DFT (PBEsol) gives lautite (CuAsS) in Pnma (+1.5% biaxial strain in the (001) plane) a cell length a of 11.43 Å, a unit-cell parameter b of 3.815 Å, a lattice parameter c of 5.269 Å, a density of 4.929 g cm⁻³, an average nearest-neighbor distance of 2.273 Å and a shortest S nearest-neighbour distance of 2.266 Å. In the lab, CuAsS (Pnma) shows a = 11.347, b = 3.753, c = 5.453 Å (298 K, diffraction, on the paper's own axes). In the lab, unstrained CuAsS (lautite, Pna21) shows a density of 4.9 g/cm³.

r2SCAN meta-GGA gives AcN in P6₃mc a cell length a of 4.288 Å, a lattice parameter c of 6.269 Å, a density of 8.020 g cm⁻³ and an average nearest-neighbor distance of 2.543 Å.

DFT (PBE) predicts that Pt₄GeSi₃ in Pm (ε_[010] = +1.6%, uniaxial) has a cell length a of 5.678 Å, a unit-cell parameter b of 3.707 Å, a lattice parameter c of 6.012 Å, a density of 12.30 g cm⁻³, an average nearest-neighbor distance of 2.443 Å and a shortest Pt nearest-neighbour distance of 2.414 Å.

r2SCAN meta-GGA gives MoW₂O₉ in P4/mmm a cell length a of 3.803 Å, a lattice parameter c of 11.41 Å, a density of 6.114 g cm⁻³ and an average nearest-neighbor distance of 1.900 Å.

DFT (PBEsol) predicts that wurtzite CdTe has a cell length a of 4.585 Å, a lattice parameter c of 7.519 Å, a density of 5.822 g cm⁻³, an average nearest-neighbor distance of 2.811 Å, a shortest Te nearest-neighbour distance of 2.811 Å and a distance from Te to its farthest first-shell neighbor of 2.816 Å. As measured, it has a = 4.57, c = 7.47 Å (wurtzite, 298 K) and a density of 5.9 g/cm³ (wurtzite, 300 K).

PBE+D3(BJ) predicts that NbSSe in P6̄m2 (biaxial ε_∥ = +1.5%, (0001) plane) has a cell length a of 3.408 Å, a lattice parameter c of 23.59 Å, a density of 5.706 g cm⁻³, an average nearest-neighbor distance of 2.537 Å, a shortest Se nearest-neighbour distance of 2.589 Å and a distance from Se to its farthest first-shell neighbor of 2.591 Å.

DFT (PBEsol) predicts that CdGaCu in Pmmm (biaxial ε_∥ = -1.5%, (001) plane) has a cell length a of 2.732 Å, a unit-cell parameter b of 4.059 Å, a lattice parameter c of 4.651 Å, a density of 7.909 g cm⁻³, an average nearest-neighbor distance of 2.530 Å and a shortest Cu nearest-neighbour distance of 2.446 Å.

DFT (PBEsol) gives AlScYN₃ in P2/c (P = 10 GPa) a cell length a of 7.641 Å, a unit-cell parameter b of 6.241 Å, a lattice parameter c of 5.441 Å, a density of 5.193 g cm⁻³, an average nearest-neighbor distance of 2.138 Å and a shortest Al nearest-neighbour distance of 2.036 Å.

DFT (PBE) gives Ga₃MnSr₂As₄ in P2/m a cell length a of 9.677 Å, a unit-cell parameter b of 4.124 Å, a lattice parameter c of 12.66 Å and an angle β between the conventional lattice vectors a and c of 94.60 degrees.

DFT (PBEsol) gives V2O2Se in I41md a cell length a of 5.650 Å, a lattice parameter c of 8.975 Å, a density of 4.934 g cm⁻³, an average nearest-neighbor distance of 1.977 Å, a shortest V nearest-neighbour distance of 1.873 Å and a distance from V to its farthest first-shell neighbor of 1.892 Å.

DFT (PBE) gives MnP-type NiSi in Pnma (biaxial ε_∥ = -1%, (001) plane) a cell length a of 5.093 Å, a unit-cell parameter b of 3.356 Å, a lattice parameter c of 5.664 Å, a density of 5.955 g cm⁻³, an average nearest-neighbor distance of 2.280 Å and a shortest Ni nearest-neighbour distance of 2.280 Å. In experiments on NiSi (Pnma), a = 5.18, b = 3.34, c = 5.62 Å (diffraction, on the paper's own axes). In experiments on unstrained NiSi (B31 (MnP type), Pnma), the density is 5.86 g/cm³.

DFT (PBE) predicts that GaIn₆As₇ in R3m has a cell length a of 4.336 Å, a lattice parameter c of 74.34 Å, a density of 5.282 g cm⁻³, an average nearest-neighbor distance of 2.637 Å, a shortest As nearest-neighbour distance of 2.496 Å and a distance from As to its farthest first-shell neighbor of 2.685 Å.

DFT (PBE) gives NiPd₃BaC in Pnma a cell length a of 6.241 Å, a unit-cell parameter b of 5.643 Å and a lattice parameter c of 11.39 Å.

DFT (PBEsol) predicts that AlGaIn₂As₄ in Pmm2 (biaxial ε_∥ = -2.4%, (100) plane) has a cell length a of 4.232 Å, a unit-cell parameter b of 8.113 Å, a lattice parameter c of 5.736 Å, a density of 5.278 g cm⁻³, an average nearest-neighbor distance of 2.483 Å and a shortest In nearest-neighbour distance of 2.576 Å.

r2SCAN meta-GGA gives brookite TiO₂ a cell length a of 5.151 Å, a unit-cell parameter b of 9.194 Å, a lattice parameter c of 5.457 Å, a density of 4.105 g cm⁻³, an average nearest-neighbor distance of 1.889 Å and a shortest O nearest-neighbour distance of 1.871 Å. When it is measured, a = 9.19 Å (oP24, on the paper's own axes) and the density is 4.17 g/cm³ (brookite, given as relative density).

DFT (PBE) predicts that LaYAl2O6 in R32 (-2.4% biaxial strain in the (0001) plane) has a cell length a of 5.234 Å, a lattice parameter c of 13.16 Å, a density of 6.029 g cm⁻³, an average nearest-neighbor distance of 1.975 Å, a shortest Al nearest-neighbour distance of 1.881 Å and a distance from Al to its farthest first-shell neighbor of 1.900 Å.

PBE+U predicts that FeNa₅F₈ in R3̄m has a cell length a of 6.572 Å and a lattice parameter c of 16.70 Å.

PBE+D3(BJ) gives Ru₂ClBr₅ in Amm2 (ε_[100] = -1%, uniaxial) a cell length a of 5.736 Å, a unit-cell parameter b of 11.12 Å, a lattice parameter c of 6.335 Å, a density of 5.236 g cm⁻³, an average nearest-neighbor distance of 2.447 Å and a shortest Br nearest-neighbour distance of 2.485 Å.

DFT (PBE) gives Mo12Pt2AgAl in P2/m (-2% biaxial strain in the (010) plane) a cell length a of 6.936 Å, a unit-cell parameter b of 5.081 Å, a lattice parameter c of 6.944 Å, a density of 11.38 g cm⁻³, an average nearest-neighbor distance of 2.525 Å and a shortest Al nearest-neighbour distance of 2.707 Å.

DFT (PBEsol) gives Cu₅Mg₃ in C222 (ε_[001] = -1%, uniaxial) a cell length a of 5.263 Å, a unit-cell parameter b of 7.978 Å, a lattice parameter c of 5.271 Å, a density of 5.862 g cm⁻³, an average nearest-neighbor distance of 2.599 Å and a shortest Mg nearest-neighbour distance of 2.567 Å.

DFT (PBEsol) gives K2WO4 in C2/m a cell length a of 12.34 Å, a unit-cell parameter b of 6.108 Å, a lattice parameter c of 7.530 Å, a density of 4.242 g cm⁻³, an average nearest-neighbor distance of 2.040 Å and an angle β between the conventional lattice vectors a and c of 115.9 degrees. In the lab, K2WO4 (C2/m) shows a = 12.39, b = 6.105, c = 7.56 Å (crystal structure determination, on the paper's own axes) and a density of 4.208 g/cm³ (monoclinic).

DFT (PBEsol) gives ZrCo₂Si₂ in I4/mmm a cell length a of 3.705 Å, a lattice parameter c of 9.584 Å, a density of 6.698 g cm⁻³, an average nearest-neighbor distance of 2.350 Å, a shortest Co nearest-neighbour distance of 2.221 Å and a distance from Co to its farthest first-shell neighbor of 2.221 Å.

DFT (PBEsol) gives MoWSi₄ in P2 (biaxial ε_∥ = -3%, (001) plane) a cell length a of 4.435 Å, a unit-cell parameter b of 7.685 Å, a lattice parameter c of 6.716 Å, a density of 8.535 g cm⁻³, an average nearest-neighbor distance of 2.533 Å and a shortest Si nearest-neighbour distance of 2.516 Å.

PBE+D3(BJ) predicts that Mo₂WTaSe₈ in Pmm2 (biaxial ε_∥ = +2%, (010) plane) has a cell length a of 3.384 Å, a unit-cell parameter b of 12.54 Å, a lattice parameter c of 5.869 Å, a density of 7.926 g cm⁻³, an average nearest-neighbor distance of 2.554 Å and a shortest W nearest-neighbour distance of 2.548 Å.